Calculated properties

Task: estimate the r²SCAN+U+rVV10 result for triclinic CrZr2O6 (P-1).
Answer: maximum on-site magnetic moment 1.82 μ_B, μ0M 0.27 T and min(E_non-FM) − EFM 5 meV per magnetic atom

Task: estimate the DFT (r2SCAN) result for monoclinic Cu16Fe8IrSi7Se32 (C2).
Answer: maximum on-site magnetic moment 3.28 μ_B, μ0M 0.00 T and min(E_non-FM) − EFM -10 meV per magnetic atom

Task: estimate the DFT (r2SCAN) result for cubic TiMn15Ni16 (Fm-3m).
Answer: maximum on-site magnetic moment 3.82 μ_B, μ0M 2.13 T, magnitude of the spin polarisation of the Fermi-level density of states 37 % and min(E_non-FM) − EFM 22 meV per magnetic atom

Task: estimate the DFT (r2SCAN) result for cubic AlCr4S8 (F-43m).
Answer: maximum on-site magnetic moment 2.65 μ_B, μ0M 0.53 T, magnitude of the spin polarisation of the Fermi-level density of states 100 % and min(E_non-FM) − EFM 16 meV per magnetic atom

Task: estimate the r²SCAN+rVV10 result for Hg8Cd15MoSe16S8 (P1).
Answer: maximum on-site magnetic moment 2.16 μ_B, μ0M 0.00 T, magnitude of the spin polarisation of the Fermi-level density of states 0.00 % and min(E_non-FM) − EFM -9 meV per magnetic atom

Q: What does DFT (r2SCAN) give for tetragonal NiCr2O4 (I4_1md) (remark: the magnetic order is undecided)?
A: The maximum on-site magnetic moment is 2.37 μ_B and the μ0M is 0.00 T.
As measured, NiCr2O4 (Fddd) has an ordered moment of 1.83 μB (for Ni, 2 K, neutron powder diffraction). As measured, NiCr2O4 (phase not stated) has a saturation moment per atom of 0.043 μB (saturation magnetisation at low temperature).

Task: estimate the r²SCAN+U result for orthorhombic BaDy2NiO5 (Immm) (remark: 4f moments left out).
Answer: maximum on-site magnetic moment 1.60 μ_B, μ0M 0.00 T and min(E_non-FM) − EFM -58 meV per magnetic atom

Q: What does DFT (r2SCAN) give for monoclinic LuMoO4 (P2/c)?
A: The maximum on-site magnetic moment is 0.45 μ_B, the μ0M is 0.00 T and the min(E_non-FM) − EFM is -10 meV per magnetic atom.